DFT results

crystal	space group	system	theory	remark	result	experimental value
CrMnPt6	P4/mmm	-	DFT (r2SCAN)	-	net magnetic moment 1.0 μB per atom	-
Ni5Mn	Cmmm, orthorhombic	-	DFT-PBEsol	-	volume 11 Å³ per atom	-
Cd2UO5	C2/c, monoclinic	-	DFT (r2SCAN)	-	volume 15 Å³ per atom	-
CuRu2Ti3	I4/mmm, tetragonal	I4/mmm order with 67% unlike pairs	DFT-PBEsol	-	volume 14 Å³ per atom	-
ScGaY4N6	C2/m, monoclinic	-	DFT (r2SCAN)	-	calculated band gap 1.0 eV	-
MgSr2H6	P-3m1, trigonal	+1% uniaxial strain along [11-20]	mBEEF	-	volume 13 Å³ per atom	-
YNi3B2	P6/mmm	on the lattice of YRh3B2	vdW-DF2	-	net magnetic moment 0.0 μB per atom	-
EuHCl (europium hydride chloride)	P4/nmm, tetragonal	+1% uniaxial strain along [110]	DFT-PBEsol	-	lattice constant a 3.932 Å; lattice constant c 6.763 Å; density 5.985 g/cm³; mean distance to the nearest neighbour 2.576 Å; shortest distance from Eu to its first shell of neighbours 2.393 Å; longest distance from Eu to its first shell of neighbours 2.393 Å	unstrained EuHCl (P4/nmm): a = 4.07 Å (powder, Guinier X-ray diffraction)
delafossite AgInO2	-	-	HSE12s	-	calculated smallest direct gap 2.817 eV	smallest direct gap 3.0 eV (3-layer polytype, powder, diffuse reflectance)
Cs2NaAlI6	P-3m1	-	PET-OMat-S (machine-learned potential)	-	volume 47 Å³ per atom	-
Mg2Hg3S4Se	I-4m2	-	DFT (r2SCAN)	without LO-TO splitting	highest zone-center phonon frequency 353 cm⁻¹	-
Sc2AsBi	P4/mmm	-	DFT (r2SCAN)	-	density of states within about 0.2 eV of the Fermi level 0.113 states/eV per atom; shear modulus (Hill average) 46.43 GPa; Young's modulus (Hill average) 115.6 GPa; elastic constant C11 134.2 GPa; elastic constant C12 63.59 GPa; elastic constant C13 28.63 GPa	-